{"compound": "hafnium mercury nitride (Hf₃HgN)", "space_group": "Pm3̄m", "method": "r2SCAN", "largest atom-resolved magnetic moment [Bohr magnetons]": 0.03, "μ_0M_s [T]": 0.04, "absolute DOS spin polarization at EF [%]": 3}
{"compound": "lithium nitride (Li₂N)", "space_group": "Fm3̄m", "method": "r2SCAN", "largest atom-resolved magnetic moment [Bohr magnetons]": 0.83, "μ_0M_s [T]": 0.42, "absolute DOS spin polarization at EF [%]": 100, "ferromagnetic stabilization energy relative to the lowest competing magnetic order [meV per magnetic atom]": 70}
{"compound": "K3Nb2O6", "space_group": "I4/mmm", "method": "r2SCAN", "largest atom-resolved magnetic moment [Bohr magnetons]": 0.05, "μ_0M_s [T]": 0.04, "absolute DOS spin polarization at EF [%]": 61}
{"compound": "Tm2CuNiO6", "space_group": "R3", "method": "r2SCAN", "remark": "4f moments left out", "largest atom-resolved magnetic moment [Bohr magnetons]": 0.75, "μ_0M_s [T]": 0.11, "absolute DOS spin polarization at EF [%]": 100}
{"compound": "Zr₆IrIn₂ intermetallic", "space_group": "P6̄2m", "method": "r2SCAN", "remark": "the magnetic order is undecided", "largest atom-resolved magnetic moment [Bohr magnetons]": 0.09, "μ_0M_s [T]": 0.06, "absolute DOS spin polarization at EF [%]": 18, "ferromagnetic stabilization energy relative to the lowest competing magnetic order [meV per magnetic atom]": 1.3}
{"compound": "Zr₂Co intermetallic", "space_group": "I4/mcm", "method": "r2SCAN", "largest atom-resolved magnetic moment [Bohr magnetons]": 0.87, "μ_0M_s [T]": 0.00, "absolute DOS spin polarization at EF [%]": 0.0, "ferromagnetic stabilization energy relative to the lowest competing magnetic order [meV per magnetic atom]": -20}
{"compound": "NbFeRh₂ intermetallic", "space_group": "P4/mmm", "method": "r2SCAN", "largest atom-resolved magnetic moment [Bohr magnetons]": 3.43, "μ_0M_s [T]": 0.00, "absolute DOS spin polarization at EF [%]": 0.0, "ferromagnetic stabilization energy relative to the lowest competing magnetic order [meV per magnetic atom]": -20.9}
{"compound": "MnFeO4", "space_group": "Cmmm", "method": "r2SCAN", "remark": "the magnetic order is undecided", "largest atom-resolved magnetic moment [Bohr magnetons]": 2.46, "μ_0M_s [T]": 0.22, "absolute DOS spin polarization at EF [%]": 93, "ferromagnetic stabilization energy relative to the lowest competing magnetic order [meV per magnetic atom]": -144}
{"compound": "manganese telluride (MnTe)", "space_group": "P6₃/mmc", "method": "r2SCAN+rVV10", "largest atom-resolved magnetic moment [Bohr magnetons]": 4.37, "μ_0M_s [T]": 0.00, "ferromagnetic stabilization energy relative to the lowest competing magnetic order [meV per magnetic atom]": -111, "expt.": "MnTe (NiAs type, P63/mmc): ordered moment 5 μB (for Mn)"}
{"compound": "vanadium sulfide (V₅S₄)", "space_group": "I4/m", "method": "r2SCAN", "remark": "the magnetic order is undecided", "largest atom-resolved magnetic moment [Bohr magnetons]": 0.05, "absolute DOS spin polarization at EF [%]": 7}
{"compound": "ordered MnSe₀.₇₅S₀.₂₅", "space_group": "P6̄m2", "method": "r2SCAN+rVV10", "largest atom-resolved magnetic moment [Bohr magnetons]": 4.28, "μ_0M_s [T]": 0.00, "ferromagnetic stabilization energy relative to the lowest competing magnetic order [meV per magnetic atom]": -202}
{"compound": "barium chromium hydride (BaCrH₄)", "space_group": "P4/mmm", "method": "r2SCAN", "largest atom-resolved magnetic moment [Bohr magnetons]": 2.42, "μ_0M_s [T]": 0.56, "absolute DOS spin polarization at EF [%]": 20, "ferromagnetic stabilization energy relative to the lowest competing magnetic order [meV per magnetic atom]": 20}
{"compound": "Rh₂IrPt₄Cu₂ intermetallic", "space_group": "I4mm", "method": "PBEsol", "remark": "the magnetic order is undecided", "largest atom-resolved magnetic moment [Bohr magnetons]": 0.38, "μ_0M_s [T]": 0.00, "absolute DOS spin polarization at EF [%]": 0.0, "ferromagnetic stabilization energy relative to the lowest competing magnetic order [meV per magnetic atom]": -1}
{"compound": "iron antimonide (FeSb₂)", "space_group": "Pnnm", "method": "r2SCAN", "largest atom-resolved magnetic moment [Bohr magnetons]": 2.08, "μ_0M_s [T]": 0.00, "absolute DOS spin polarization at EF [%]": 0.0}
{"compound": "gadolinium rhodium tin hydride (GdRhSnH₂)", "space_group": "P6₃/mmc", "method": "r2SCAN", "largest atom-resolved magnetic moment [Bohr magnetons]": 7.02, "μ_0M_s [T]": 1.20, "absolute DOS spin polarization at EF [%]": 15, "ferromagnetic stabilization energy relative to the lowest competing magnetic order [meV per magnetic atom]": 14}
{"compound": "lithium silver uranium oxide (Li₂AgUO₄)", "space_group": "I4/mmm", "method": "r2SCAN+U", "largest atom-resolved magnetic moment [Bohr magnetons]": 0.83, "μ_0M_s [T]": 0.00, "ferromagnetic stabilization energy relative to the lowest competing magnetic order [meV per magnetic atom]": -2.4}
{"compound": "sodium cobalt nickel germanide (Na₂CoNiGe₂)", "space_group": "P4̄m2", "method": "r2SCAN", "largest atom-resolved magnetic moment [Bohr magnetons]": 1.37, "μ_0M_s [T]": 0.00, "absolute DOS spin polarization at EF [%]": 0.0, "ferromagnetic stabilization energy relative to the lowest competing magnetic order [meV per magnetic atom]": -66}
{"compound": "C15 Ru₂La", "method": "r2SCAN", "remark": "the magnetic order is undecided", "largest atom-resolved magnetic moment [Bohr magnetons]": 0.18, "μ_0M_s [T]": 0.06, "absolute DOS spin polarization at EF [%]": 43, "ferromagnetic stabilization energy relative to the lowest competing magnetic order [meV per magnetic atom]": 2}
{"compound": "Sc7Zr8Al5", "space_group": "P4/m", "method": "r2SCAN", "remark": "the magnetic order is undecided", "largest atom-resolved magnetic moment [Bohr magnetons]": 0.19, "μ_0M_s [T]": 0.05, "absolute DOS spin polarization at EF [%]": 3, "ferromagnetic stabilization energy relative to the lowest competing magnetic order [meV per magnetic atom]": 0.0}
{"compound": "sodium gallium nitride (Na₂Ga₃N₃)", "space_group": "P3m1", "method": "r2SCAN", "largest atom-resolved magnetic moment [Bohr magnetons]": 0.10, "μ_0M_s [T]": 0.03, "absolute DOS spin polarization at EF [%]": 11}
{"compound": "delafossite FeAgO₂", "space_group": "R3̄m", "method": "r2SCAN+U", "largest atom-resolved magnetic moment [Bohr magnetons]": 4.00, "μ_0M_s [T]": 0.00}
{"compound": "CoAs2O6", "space_group": "P-31m", "method": "r2SCAN", "largest atom-resolved magnetic moment [Bohr magnetons]": 2.63, "μ_0M_s [T]": 0.00, "ferromagnetic stabilization energy relative to the lowest competing magnetic order [meV per magnetic atom]": -12, "expt.": "ordered moment 2.66 μB (for Co, low-temperature neutron powder diffraction)"}
{"compound": "Rh₂NbSn intermetallic", "space_group": "I4/mmm", "method": "r2SCAN", "remark": "the magnetic order is undecided", "largest atom-resolved magnetic moment [Bohr magnetons]": 0.20, "μ_0M_s [T]": 0.10, "absolute DOS spin polarization at EF [%]": 21, "ferromagnetic stabilization energy relative to the lowest competing magnetic order [meV per magnetic atom]": 1}
{"compound": "Pd₃Mn₃Si₂As", "space_group": "P6̄2m", "method": "r2SCAN", "largest atom-resolved magnetic moment [Bohr magnetons]": 3.74, "μ_0M_s [T]": 0.89, "absolute DOS spin polarization at EF [%]": 46, "ferromagnetic stabilization energy relative to the lowest competing magnetic order [meV per magnetic atom]": 72}